A neutral He interstitial in trigonal RbHgGaF<sub>6</sub> (space group P312) (27 atoms per supercell) was studied in hybrid DFT (HSE06), where its calculated largest spacing between adjacent energy levels near the Fermi level equals 5.243 eV and its calculated electronic gap between occupied and empty levels equals 5.243 eV.

cubic Ba<sub>2</sub>MgTeO<sub>6</sub> (space group Fm-3m) was studied in HISS, where its calculated largest spacing between adjacent energy levels near the Fermi level equals 5.443 eV and its calculated electronic gap between occupied and empty levels equals 5.443 eV.

A neutral Cd vacancy (site 2 of 2) in Mg3Cd3Zn2Se8 (space group P-4) (32-atom cell) was studied in hybrid DFT (HSE06), where its calculated largest spacing between adjacent energy levels near the Fermi level equals 1.633 eV, its calculated electronic gap between occupied and empty levels equals 0.000 eV, its total spin magnetic moment of the cell equals 2 μB and its largest on-site spin moment equals 0.313 μB.

Within DFT (r2SCAN), orthorhombic BaO<sub>6</sub>Cl<sub>2</sub> (space group Fdd2) is found to have a calculated largest spacing between adjacent energy levels near the Fermi level of 5.878 eV and a calculated electronic gap between occupied and empty levels of 5.878 eV.

A neutral H-site vacancy in triclinic HfH<sub>2</sub>Se<sub>2</sub> (space group P-1) (35 atoms per supercell) was studied in DFT-PBEsol (remark: doubtful: it relaxed to a cell whose proportions differ from the given one's by over 8%), where its calculated largest spacing between adjacent energy levels near the Fermi level equals 0.374 eV and its calculated electronic gap between occupied and empty levels equals 0.000 eV.

Within hybrid DFT (HSE06), Bi substituting for Sr in Sr2SnO4 (space group Cmce) (1 in 8) is found to have a calculated largest spacing between adjacent energy levels near the Fermi level of 3.812 eV and a calculated electronic gap between occupied and empty levels of 0.000 eV. In experiments on undoped Sr2SnO4 (Cmce), the optical gap is 4.6 eV (roughly, at an unstated temperature, by optical absorption).

Within hybrid DFT (HSE06), a neutral Sb antisite on the In site (site 6 of 8) in monoclinic ordered InP<sub>0.625</sub>Sb<sub>0.375</sub> (space group Pm) (32 atoms per supercell) is found to have a calculated largest spacing between adjacent energy levels near the Fermi level of 0.287 eV and a calculated electronic gap between occupied and empty levels of 0.287 eV.

A Sr-for-Ba substitution (10-fold site) in orthorhombic Ba<sub>4</sub>B<sub>2</sub>N<sub>4</sub>O (space group Cmce) (substitution level 1/16) was studied in B3PW91, where its calculated largest spacing between adjacent energy levels near the Fermi level equals 4.281 eV and its calculated electronic gap between occupied and empty levels equals 4.281 eV.

triclinic Cs<sub>6</sub>Na<sub>3</sub>Ir<sub>3</sub>O<sub>2</sub>Cl<sub>16</sub> (space group P1) (near pair) was studied in DFT-PBEsol (remark: doubtful), where its calculated largest spacing between adjacent energy levels near the Fermi level equals 0.652 eV.

Within hybrid DFT (HSE06), a Se-for-Br substitution (next to 2 Lu) in a sheet of LuScS<sub>2</sub>Br<sub>2</sub> (substitution level 1/12) is found to have a calculated largest spacing between adjacent energy levels near the Fermi level of 1.626 eV, a calculated electronic gap between occupied and empty levels of 1.591 eV, a total spin magnetic moment of the cell of 1 μB and a largest on-site spin moment of 0.692 μB.

triclinic Rb<sub>5</sub>SrK<sub>2</sub>Zn<sub>4</sub>Ge<sub>4</sub> (space group P1) (pair in the middle configuration) was studied in PBEsol+D3(BJ) (remark: doubtful), where its calculated largest spacing between adjacent energy levels near the Fermi level equals 0.212 eV.

Within r²SCAN+rVV10, a Br-for-S substitution (site 5 of 5) in monoclinic Pb<sub>2</sub>Sn<sub>2</sub>HgS<sub>5</sub> (space group Cm) (substitution level 1/15) is found to have a calculated largest spacing between adjacent energy levels near the Fermi level of 0.774 eV and a calculated electronic gap between occupied and empty levels of 0.000 eV.

A neutral Ir-site vacancy (site 1 of 3) in rhombohedral K<sub>3</sub>Ir<sub>2</sub>O<sub>6</sub> (space group R-3) (44 atoms per supercell) was studied in hybrid DFT (HSE06), where its calculated largest spacing between adjacent energy levels near the Fermi level equals 1.218 eV, its calculated electronic gap between occupied and empty levels equals 1.218 eV and its total spin magnetic moment of the cell equals 3 μB.

As substituting for P (site 1 of 2) in α-P3N5 (space group C2/c) (1 in 12) was studied in rev-vdW-DF2, where its calculated largest spacing between adjacent energy levels near the Fermi level equals 3.568 eV and its calculated electronic gap between occupied and empty levels equals 3.568 eV. As measured, P3N5 (amorphous) has an optical gap of 5.1 eV (film, approximate value).

antifluorite Mg2Ge (space group Fm-3m) was studied in r²SCAN+D3(BJ), where its calculated largest spacing between adjacent energy levels near the Fermi level equals 0.422 eV and its calculated electronic gap between occupied and empty levels equals 0.422 eV. In the lab, it shows a band gap of 0.57 eV (0 K, indirect).

A neutral S-site vacancy (site 1 of 2) in hexagonal RbKSc<sub>2</sub>S<sub>4</sub> (space group P-6m2) (32 atoms per supercell) was studied in PBE0, where its calculated largest spacing between adjacent energy levels near the Fermi level equals 2.305 eV, its total spin magnetic moment of the cell equals 0.000 μB and its largest on-site spin moment equals 0.001 μB.